First-principles data

| formula | space group | system | functional | remark | V/N [Å³/atom] | expt. |
|---|---|---|---|---|---|---|
| monoclinic ordered Zr0.25Ti0.75Si | Pm, No. 6 | - | DFT-PBE | - | 15.7 | - |
| tetragonal In3PAs2 | I-4m2, No. 119 | - | GFN1-xTB (tight binding) | - | 27.5 | - |
| orthorhombic Pb2HfTiO6 | Pmm2, No. 25 | -1% biaxial strain parallel to (100) | SevenNet-0+D3(BJ) (machine-learned potential) | - | 13.4 | - |
| cubic CsSnBr3 | Pm-3m | -1% uniaxial strain along [110] | DFT-PBE | - | 41.2 | - |
| orthorhombic ordered Ta0.5Nb0.5P | Imm2, No. 44 | -1.2% biaxial strain parallel to (010) | DFT-PBE | - | 15.7 | - |
| isoferroplatinum (Pt3Fe) | - | - | WC | not the ground state | 14.5 | volume = 14.42 Å³/atom (diffraction) |
| MgY2Te4 | P-6m2 | - | DFT-PBE | - | 40.8 | - |
| LiScS2 | R-3m | -2% biaxial strain in the (0001) plane | DFT (r2SCAN) | - | 17.4 | - |
| monoclinic Pd2PSb2Br | P21, No. 4 | - | vdW-DF | - | 23.5 | - |
| monoclinic Ti2TaCo3 | Cm, No. 8 | -0.8% uniaxial strain parallel to [001] | DFT (r2SCAN) | - | 13.3 | - |
| orthorhombic MgSiP2O8 | Amm2, No. 38 | - | MACE-MPA-0+D3(BJ) (machine-learned potential) | - | 10.2 | - |
| hexagonal HfZr5N6 | P-6m2, No. 187 | +2.4% biaxial strain parallel to (10-10) | PET-MAD-S 1.6 (machine-learned potential) | - | 12.4 | - |
| tetragonal Ni2Cu3 | I4/mmm, No. 139 | - | PET-OMAD-S (machine-learned potential) | - | 10.8 | - |
| hexagonal NaSnN | P63mc, No. 186 | - | DFT-PBEsol | - | 17.3 | volume = 17.44 Å³/atom (220 K, diffraction) |
| tetragonal Pb2ZnSSe2 | I-4m2, No. 119 | - | DFT-PBE | - | 32.8 | - |
| orthorhombic La2YAl3O9 | Cmmm, No. 65 | pressure: 3 GPa | DFT-PBEsol | - | 10.3 | - |
| trirutile magnesium antimonate | - | +3% biaxial strain parallel to (001) | DFT-PBE | - | 12.2 | unstrained MgSb2O6 (P42/mnm): volume = 10.97 Å³/atom (diffraction) |
| trigonal Sn3S2Te | P-3m1, No. 164 | - | PET-MAD-S 1.6 (machine-learned potential) | - | 27.1 | - |
| TiO2 | P3221 | - | DFT-PBEsol | - | 19.7 | TiO2 (P42/mnm): volume = 10.41 Å³/atom (diffraction) |
| tetragonal Rb2Mg2SbBi | P4mm, No. 99 | +1% uniaxial strain parallel to [001] | PET-MAD-S 1.6 (machine-learned potential) | - | 34.9 | - |
| KCr3O8 | C2/m | +2% uniaxial strain along [001] | DFT-PBEsol | - | 15.0 | unstrained KCr3O8 (C2/m): volume = 14.89 Å³/atom (diffraction) |
| cuprite-structure silver oxide | - | - | DFT (LDA) | - | 16.6 | volume = 17.98 Å³/atom (diffraction) |
| tetragonal PtNi3Al4 | P4/mmm, No. 123 | - | DFT-PBE | - | 12.8 | - |
| trigonal ordered Ge0.25Si0.75O2 | P321, No. 150 | P321 ordering, 50% unlike pairs | DFT (r2SCAN) | - | 16.1 | - |